DFT results

Q: What does DFT-r2SCAN give for Au (Fm-3m) (biaxially strained by +2% in the (001) plane)?
A: The in-plane ρλ product is 8.500 10⁻¹⁶ Ω m², the ρλ along the c-axis is 8.695 10⁻¹⁶ Ω m² and the avg. in-plane stress (+ = tension) is 0.426 GPa.

Task: estimate the DFT-r2SCAN result for ordered Mg₂Si₀.₇₅Ge₀.₂₅ (Pm-3m).
Answer: formation energy from the elements -0.24 eV per atom

Experimentally, ScPO4 (I41/amd) has a band gap of 7.2 eV.
Task: estimate the mBJ result for zircon-type ScPO₄ (I4₁/amd).
Answer: calculated band gap 5.84 eV

Q: What does PET-OMat-S (machine-learned potential) give for NiAs-type NiTe?
A: The modulus of rigidity (Hill average) is 33.50 GPa, the E_Hill is 89.72 GPa, the second-order elastic constant C11 is 144.8 GPa, the second-order elastic constant C12 is 78.96 GPa, the second-order elastic constant C13 is 64.70 GPa and the second-order elastic constant C33 is 132.7 GPa.